First-principles data

| formula | space group | system | method | remark | result | expt. |
|---|---|---|---|---|---|---|
| C6H18BGaO | P21/c | at 1 GPa | r2SCAN+D3(BJ) | - | V/N 7.8 Å3/atom | C6H18BGaO (P21/c) at ambient pressure: volume = 9.26 Å³/atom (190 K, diffraction) |
| CsCuCoS2 | I-4m2 | +3% uniaxial strain along [001] | GGA-PBEsol | - | average lateral strain -0.667 % | - |
| VWB4 | Pmmm | +2% uniaxial strain along [100] | GGA-PBEsol | - | V/N 8.3 Å3/atom | - |
| WGaP | C2 | +4.5% biaxial strain in the (001) plane | MACE-MPA-0 (machine-learned potential) | - | V/N 15.1 Å3/atom | - |
| C8H6N2O2Te4 | P-1 | - | rVV10 | - | average DOS within approximately ±0.4 eV of the Fermi level 0.106 states/eV per atom; polycrystalline shear modulus in the Voigt-Reuss-Hill approximation 7.27 GPa; modulus of elasticity (Hill average) 18.65 GPa; ν_VRH 0.282 | - |
| TaRuNi4 | F-43m | - | GGA-PBEsol | - | compression modulus 268 GPa | - |
| ScTlSe2O8 | P-3m1 | - | MS2 | - | electron band mass 0.62 mₑ | - |
| Fe6Ga2N | Fm-3m | - | HSE | doubtful | E_form -0.02 eV atom⁻¹ | - |